Computed values

HISS+SOC predicts that the (001) face of bismuth gallium oxide BiGaO3 (space group P21/c) (7.5 Å thick film) has a calculated minimum direct energy gap of 4.564 eV.
HSE06 hybrid DFT gives the (100) face of cesium thallium niobium telluride CsTl2NbTe4 (space group I-42m) (8.2 Å thick film) a calculated minimum direct energy gap of 2.161 eV.
GGA-PBEsol gives the (100) face of ordered Ga0.4Al0.6P (space group C2) (17.3 Å thick film) a calculated minimum direct energy gap of 1.031 eV.
HLE16 gives the (010) surface of BaCuBiTe3 (space group P21/m) (8.8 Å film) a calculated minimum direct energy gap of 1.665 eV.
GGA-PBEsol gives the (100) face of Cd3Mg2Se2Te3 (space group I-4m2) (4.5 Å thick film) a calculated minimum direct energy gap of 1.860 eV.
HSEsol gives the (010) face of silver mercury indium sulfide AgHg2InS4 (space group Cm) (4.1 Å thick film) a calculated minimum direct energy gap of 2.851 eV.
r2SCAN meta-GGA predicts that the hafnium tin selenide Hf2SnSe6 (space group C2/m) has a calculated minimum direct energy gap of 1.091 eV.
HSE06 hybrid DFT predicts that the potassium gold silver oxide K2AuAgO4 (space group Amm2) has a calculated minimum direct energy gap of 2.867 eV.
HSE06@PBE gives the (010) face of KO3I (space group P21/m) (9.6 Å thick film) a calculated minimum direct energy gap of 4.631 eV. Experiment gives bulk KO3I (P1) an optical gap of 4.02 eV (single crystal, 298 K, optical absorption edge).
HSE06+D3 predicts that RhTeBr (space group P21/m) has a calculated minimum direct energy gap of 1.529 eV.
HSE06 hybrid DFT predicts that the (110) face of yttrium scandium indium nitride YScIn2N4 (space group P4mm) (9.4 Å thick film) has a calculated minimum direct energy gap of 1.800 eV.
HISS predicts that the (110) face of germania (space group C2/m) (11.3 Å thick film) has a calculated minimum direct energy gap of 4.585 eV. As measured, bulk GeO2 (rutile, P42/mnm) has a band gap of 4.68 eV (10 K, optical absorption).
HSE06 hybrid DFT gives the (100) face of potassium palladium sulfide K2PdS2 (space group Immm) (10.8 Å thick film) a calculated minimum direct energy gap of 1.390 eV.
HSE06 hybrid DFT predicts that the (11-20) surface of Ca2AuO2Br (space group R-3m) (5.7 Å film) has a calculated minimum direct energy gap of 3.361 eV.
HISS+SOC predicts that the calcium mercury iodide Ca2HgI4 (space group R-3m) has a calculated minimum direct energy gap of 4.247 eV and an orientationally averaged effective hole mass (harmonic average) of 3.515 m0.
HSE06@PBE predicts that the calcium zinc phosphide CaZn2P2 (space group P-3m1) has a calculated minimum direct energy gap of 1.876 eV.
HSE06 hybrid DFT gives the (010) surface of GaAl3P2Sb2 (space group Cm) (6.2 Å film) a calculated minimum direct energy gap of 0.874 eV.
LAK predicts that the (001) surface of HfSn2GeO8 (space group Immm) (10.0 Å film) has a calculated minimum direct energy gap of 1.592 eV.
HSE06 hybrid DFT predicts that PdSeICl (space group P-1) has a calculated minimum direct energy gap of 1.583 eV.
HSE06 hybrid DFT gives the (001) face of magnesium yttrium fluoride MgY2F8 (space group C2/m) (12.9 Å thick film) a calculated minimum direct energy gap of 8.452 eV.
r2SCAN meta-GGA gives the (010) face of Al2In2PSb3 (space group Cm) (4.4 Å thick film) a calculated minimum direct energy gap of 1.914 eV.
r²SCAN+D3(BJ) gives a two-dimensional crystal of GaTeSiAs (space group P3m1) (1L) (remark: doubtful) a calculated minimum direct energy gap of 1.562 eV.
HSE06 hybrid DFT predicts that the (100) face of Ba2HgAsBi (space group Cmc21) (9.6 Å thick film) has a calculated minimum direct energy gap of 0.639 eV.
HSEsol predicts that the (010) face of CdCu2SiSe3Te (space group Cm) (4.1 Å thick film) has a calculated minimum direct energy gap of 2.456 eV.
HSE06 hybrid DFT gives the (100) surface of Na2TlPS4 (space group I-42m) (3.5 Å film) a calculated minimum direct energy gap of 2.769 eV.
HSE06 hybrid DFT gives the (010) surface of Hg2Zn3S4Se (space group Cm) (7.9 Å film) a calculated minimum direct energy gap of 2.425 eV.
HSE06 hybrid DFT predicts that the (100) face of Al6PAs5 (space group C2) (6.0 Å thick film) has a calculated minimum direct energy gap of 1.051 eV.
TASK gives a two-dimensional crystal of BiCaBS4 (space group C2/m) (1L) a calculated minimum direct energy gap of 3.569 eV.
HSEsol gives PbBrI (space group Pnma) a calculated minimum direct energy gap of 3.432 eV.
HISS gives the (11-20) face of sodium cadmium arsenide Na4CdAs2 (space group R-3m) (10.2 Å thick film) a calculated minimum direct energy gap of 1.305 eV.
HSE06 hybrid DFT gives the (001) face of scandium indium zinc selenide ScInZnSe3 (space group P21/m) (9.7 Å thick film) a calculated minimum direct energy gap of 2.232 eV.
PBEsol+D3 gives a two-dimensional crystal of lutetium indium iodide LuInI6 (space group C2) (1L) a calculated minimum direct energy gap of 1.662 eV.